Calculated properties

## HfTiIr2Ni4Ge4 (I4mm)
SevenNet-0 (machine-learned potential) results
highest Gamma-point phonon wavenumber of the calculated cell: 320.7 cm-1

## RbKBrI (110) surface (No. 123), t_film = 10.4 Å
HSE06+D3(BJ) results
calculated min. direct gap: 5.066 eV

## zinc-blende AlP (F-43m), V substituting for Al, 1 in 27
HSE06 results
remark: doubtful: it includes the strain energy of another functional's geometry
substitutional energy: 0.70 eV

## Mg4Pt3 (0001) surface (No. 166), t_film = 14.1 Å
PBEsol results
surface energy: 0.98 J/m2

## Zn3S2Te (P3m1), (11-20) surface, 7.9 Å film
PET-OMAD-S+D3(BJ) (machine-learned potential) results
surface energy: 0.56 J/m2

## MgZn4Se5 (100) surface (No. 82), t_film = 4.5 Å
PBEsol results
electron affinity (EA): 3.84 eV

## La3Rh2PtSn3 (P-62m), (10-10) surface, 12.9 Å film
vdW-DF2 results
vacuum work function: 3.17 eV

## CdZn2Te3 (100) surface (No. 36), t_film = 6.6 Å
HSEsol results
electron affinity (EA): 3.22 eV

## PdCl2, sheet
r2SCAN+rVV10 results
electron affinity (EA): 5.53 eV

## YPt2Ge (No. 194)
r2SCAN results
lattice constant a: 4.343 angstrom
lattice parameter c: 9.116 angstrom
volumetric mass density: 12.30 g/cc
nearest-neighbor distance averaged over all atoms: 2.697 angstrom
minimum nearest-neighbour distance: 2.617 angstrom

## Y2Ni3TiGe4 (P-4m2), Pd substituting for Ni (8-fold site), 1 in 12
r2SCAN results
substitutional energy: -0.68 eV

## 4H-metallic silver (10-11) surface (No. 194), t_film = 9.0 Å
r2SCAN+D3(BJ) results
calculated band gap Eg: 0.00 eV
measured: bulk Ag (Fm-3m): band gap 0 eV (a metal, no gap)

## Ba5Se4Te (100) surface (No. 71), t_film = 4.7 Å
PBEsol results
surface energy: 0.49 J/m2

## Mg2YPt9 (No. 123)
BLYP results
density of states within about 0.4 eV of the Fermi energy: 0.769 states/eV per atom

## CaTaN2 (R-3m), (10-10) surface, 9.1 Å film
PBEsol results
density of states within about 0.2 eV of the Fermi energy: 0.447 states/eV per atom

## Ag2TeCl6 (R-3), sheet, 2 layers
PBEsol+D3(BJ) results
harmonic mean of the directional hole effective masses: 2.128 m0

## TiNb3Mo4 (Pmmm), Hf substituting for Nb (site 1 of 2), 16.7% Hf
LDA results
remark: doubtful
density of states within about 0.4 eV of the Fermi energy: 1.034 states/eV per atom

## V2In (110) surface (No. 139), t_film = 11.2 Å
HSE06 results
calculated band gap Eg: 0.00 eV

## AcCuTeO6 (No. 149), neutral actinium interstitial (Ac_i), 27-atom host supercell
HSE06 results
remark: doubtful: two programs disagree under PBEsol
calculated maximum gap around the Fermi energy: 3.725 eV
calculated HOMO-LUMO energy gap ΔEHL: 3.725 eV
M_tot per cell: 3 μB

## CoNiCu2 (P-6m2), (11-20) surface, 4.9 Å film
PBEsol results
magnetic moment: 0.52 Bohr magnetons per atom

## SnNi2Se3 (0001) surface (No. 164), t_film = 5.1 Å
PBEsol results
density of states within about 0.2 eV of the Fermi energy: 0.595 states/eV per atom

## Au9AgIn2 (No. 123), palladium replacing gold (Pd_Au) (site 2 of 4), 1-in-18 replacement
WC results
density of states within about 0.4 eV of the Fermi energy: 0.309 states/eV per atom

## Hf2MoPd (Fm-3m), (110) surface, 4.6 Å film
r2SCAN+D3(BJ)+SOC results
remark: doubtful
density of states within about 0.2 eV of the Fermi energy: 0.664 states/eV per atom

## MgY4Te5 (100) surface (No. 87), t_film = 9.6 Å
HSE06 results
calculated band gap Eg: 0.00 eV